Computed values

With r2SCAN+rVV10, we obtain for NaAlSiTeSe2S in P1 a volume per atom of 27.7 Å^3/atom.
Calculations on Ba<sub>2</sub>SnO<sub>4</sub> in P4/mmm with DFT (r2SCAN) yield a volume per atom of 16.4 Å^3/atom. In the lab, Ba2SnO4 (I4/mmm) shows a volume of 16.17 Å³/atom (diffraction).
With HSE06+D3, we obtain for As<sub>23</sub>Te<sub>2</sub>S<sub>24</sub>Br<sub>23</sub> in P1 a volume per atom of 24.5 Å^3/atom.
With r2SCAN+rVV10, we obtain for KLiSr2(O2)F4 in Cmc21 a volume per atom of 14.9 Å^3/atom.
Calculations on GdBi<sub>17</sub>Sb<sub>6</sub>TeSe<sub>35</sub> in Pm with r2SCAN+rVV10 yield a volume per atom of 29.4 Å^3/atom.
Calculations on In<sub>4</sub>Nb<sub>3</sub>O<sub>6</sub> in P2<sub>1</sub>/m with r2SCAN+rVV10 yield a volume per atom of 14.8 Å^3/atom.
Calculations on Y<sub>16</sub>In<sub>15</sub>AlO<sub>48</sub> in P-1 with hybrid DFT (HSE06) yield a volume per atom of 12.7 Å^3/atom.
Calculations on La<sub>3</sub>Sc<sub>2</sub>Al<sub>3</sub>O<sub>12</sub> in Ia-3d with hybrid DFT (HSE06) yield a volume per atom of 12.8 Å^3/atom.